First-principles data

At the r2SCAN+rVV10 level, α-germanium monotelluride shows a theoretical band gap of 0.52 eV. In the lab, GeTe (R3m) shows a band gap of 0.6 eV (distorted rock salt).

At the DFT (PBE) level, B1 silver(I) chloride shows a unit-cell edge length a of 5.610 Å, a theoretical density of 5.391 g/cc, a nearest-neighbor distance averaged over all atoms of 2.805 Å, a d<sub>min</sub>(Cl–first shell) of 2.805 Å and a longest Cl–X distance (X = first-shell neighbor) of 2.805 Å. In the lab, it shows a = 5.54 Å and a density of 5.56 g/cm³ (face centered cubic).

According to optB88-vdW, tetragonal CoPt<sub>2</sub>NiAl<sub>4</sub> (I4mm, no. 107) has a mean density of states in a window of roughly ±0.2 eV centred on E<sub>F</sub> of 0.432 states/eV per atom, a near-E<sub>F</sub> spin polarization of 7.90 % and a maximum local spin moment of 0.480 μB.

According to DFT (PBE), monoclinic Mg<sub>2</sub>LaTaO<sub>6</sub> (C2/m, no. 12) (remark: doubtful) has a hole eff. mass (directional harmonic avg.) of 1.686 m_0.

According to MACE-MPA-0 (machine-learned potential), trigonal Cd<sub>6</sub>S<sub>5</sub>Te (P3m1, no. 156) (under biaxial strain of -0.75% in the (0001) plane) has a volume per atom of 27.7 Å^3/atom.

At the DFT (PBE) level, monoclinic Zn<sub>3</sub>STe<sub>2</sub> (Cm, no. 8) (+3% equibiaxial strain in (010), other strain components zero) (remark: doubtful) shows an E<sub>strain</sub> of 14.95 meV per atom.

At the MACE-MPA-0 (machine-learned potential) level, PbRuO4 (Cmmm) shows a volume per atom of 13.2 Å^3/atom.

At the PET-MAD-S 1.6 (machine-learned potential) level, TiS (Cmcm) shows a volume per atom of 14.9 Å^3/atom. In experiments on TiS (R-3m), the volume is 14.86 Å³/atom (diffraction).

At the DFT (PBEsol) level, monoclinic MgCdZn<sub>2</sub>S<sub>4</sub> (Pm, no. 6) shows an effective mass of electrons of 0.18 m_0.

According to DFT (PBE), orthorhombic Ta<sub>5</sub>NbN<sub>6</sub> (Imm2, no. 44) (under biaxial strain of -0.8% in the (001) plane) has a volume per atom of 11.4 Å^3/atom.

According to HSEsol, cubic perovskite lead zirconium oxide has a theoretical minimum direct band gap of 3.369 eV.

According to PET-MAD-S 1.6 (machine-learned potential), monoclinic Nb<sub>4</sub>AsP<sub>3</sub> (Cm, no. 8) (under biaxial strain of -0.8% in the (100) plane) has an E<sub>strain</sub> of 1.858 meV per atom and a half-trace of the in-plane stress tensor (compression negative) of -2.365 GPa.

According to r2SCAN meta-GGA, tetragonal Hf<sub>2</sub>ZrTiO<sub>8</sub> (P-42m, no. 111) (under biaxial strain of -1.2% in the (001) plane) has an effective mass of electrons of 2.13 m_0.

According to r2SCAN meta-GGA, trigonal Zn<sub>2</sub>SSe (P3m1, no. 156) (under biaxial strain of -2.4% in the (0001) plane) has a theoretical minimum direct band gap of 1.914 eV.

At the rSCAN level, Heusler Co2MnSb (Fm-3m) shows a magnetic moment per atom of 1.50 μB per atom.

At the PW91 level, ScCu2InO4 (C2/m) shows a theoretical minimum direct band gap of 1.304 eV.

According to DFT (PBEsol), cubic CdHg<sub>3</sub>Se<sub>4</sub> (P-43m, no. 215) (-1.5% equibiaxial strain in (001), other strain components zero) has an E<sub>strain</sub> of 4.737 meV per atom and a half-trace of the in-plane stress tensor (compression negative) of -1.736 GPa.

At the r2SCAN meta-GGA level, rhombohedral GeSb<sub>2</sub>Se<sub>2</sub>Te<sub>2</sub> (R3m, no. 160) (remark: doubtful: it includes the strain energy of another functional's geometry) shows a formation energy from the elements of -0.14 eV per atom.

At the PBE0@PBE level, trigonal InGaSSe (P3m1, no. 156) (+2.4% equibiaxial strain in (0001), other strain components zero) shows a theoretical minimum direct band gap of 1.484 eV.

At the HSE06@PBE level, zinc aluminate spinel (Fd-3m, no. 227) (+2.25% uniaxial deformation along [111]) shows a theoretical minimum direct band gap of 5.707 eV.

According to DFT (PBEsol), orthorhombic Ta<sub>3</sub>NbO<sub>10</sub> (Amm2, no. 38) (under biaxial strain of -3.6% in the (001) plane) has a longest O–X distance (X = first-shell neighbor) of 1.967 Å and an out-of-plane strain ε<sub>⊥</sub> for the (001) orientation of 2.589 %.

According to DFT (PBEsol), CuAu-type copper indium diselenide has a unit-cell edge length a of 4.103 Å, a cell parameter along the c axis of 5.737 Å, a theoretical density of 5.782 g/cc and a nearest-neighbor distance averaged over all atoms of 2.453 Å. In experiments on CuInSe2 (I-42d), the density is 5.65 g/cm³ (298 K).

According to PET-MAD-S 1.6 (machine-learned potential), hexagonal TaNbCo<sub>6</sub> (P-6m2, no. 187) (under biaxial strain of +2.4% in the (0001) plane) has a volume per atom of 12.1 Å^3/atom.

According to DFT-LDA, tetragonal hafnium titanate (I-4m2, no. 119) (at 10 GPa) (remark: without LO-TO splitting) has a maximum zone-center phonon frequency (no LO-TO splitting) of 750 cm^-1.